First-principles data

PBE+U predicts that EuCa2InN3 in Cmcm has a net magnetic moment of 1.00 μB per atom.
MACE-MPA-0 (machine-learned potential) gives SnAuAg$_{2}$ in F$\bar{4}$3m, cubic an elastic constant C11 of 66.31 GPa, an elastic constant C12 of 76.37 GPa and an elastic constant C44 of 26.54 GPa.
PET-MAD-S 1.6 (machine-learned potential) predicts that Zn$_{2}$ScKF$_{8}$ in Cm, monoclinic (remark: without LO-TO splitting) has a highest zone-center phonon frequency of 578 cm⁻¹.
DFT (PBE) predicts that ordered MgSe$_{0.4}$Te$_{0.6}$ in C2/m, monoclinic (+3.38% shear, axes [100] and [010]) has a mean distance to the nearest neighbour of 2.798 Å, a shortest distance from Mg to its first shell of neighbours of 2.719 Å and a longest distance from Mg to its first shell of neighbours of 3.059 Å.
vdW-DF-cx gives Pb$_{3}$SeTe$_{2}$ in P3m1, trigonal (remark: doubtful: it includes the strain energy of another functional's geometry) a formation energy of -0.22 eV per atom.
PET-OMAD-S (machine-learned potential) gives Hg$_{3}$STe$_{2}$ in P3m1, trigonal (+1.5% uniaxial deformation along [0001], cell otherwise fixed) an energy relative to the unstrained cell of 1.688 meV/atom and a uniaxial stress, positive in tension of 1.122 GPa.
DFT-LDA predicts that VMnO$_{4}$ in Cmcm, orthorhombic (uniaxial [100] strain of +1.5%) has a net magnetic moment of 0.34 μB per atom.
DFT (PBEsol) predicts that B$_{5}$N$_{2}$P$_{3}$ in Imm2, orthorhombic (+2% isotropic strain within the (010) plane) has a volume of 9.4 Å³ per atom.
PBEsol+D3 gives SnSSe in Cm, monoclinic a calculated band gap of 0.67 eV. Experiment gives SnSSe (alloy, P-3m1) a band gap of 1.59 eV (nanostructure, diffuse reflectance).
DFT (PBE) gives hcp gold in P6$_{3}$/mmc, hexagonal a volume of 17.9 Å³ per atom. In experiments on it, the volume is 17.77 Å³/atom (diffraction).
GW (G₀W₀@PBE) predicts that rock-salt rubidium chloride has a calculated band gap of 7.76 eV. Experimentally, RbCl (Fm-3m) has a band gap of 8.2 eV (rocksalt, 80 K, direct, Γ15(3/2)-Γ1 interband threshold, optical absorption).
PBEsol+D3 gives hexagonal indium(III) nitride a volume of 15.2 Å³ per atom. Measurements on it find a volume of 15.39 Å³/atom (diffraction).
PET-OMAD-S (machine-learned potential) predicts that W3ZrS4Se4 in P3m1 (remark: doubtful: it includes the strain energy of another functional's geometry) has a formation energy of -0.83 eV per atom.
AM05 gives tungsten telluride in Pa$\bar{3}$, cubic a density of states within about 0.4 eV of the Fermi level of 1.251 states/eV per atom.
DFT (PBEsol) predicts that a 2D slab of ScBCO has a calculated smallest direct gap of 0.394 eV.
PET-OMAD-S (machine-learned potential) gives Mo$_{2}$WNb in Pm, monoclinic (+2% isotropic strain within the (001) plane) a volume of 16.2 Å³ per atom.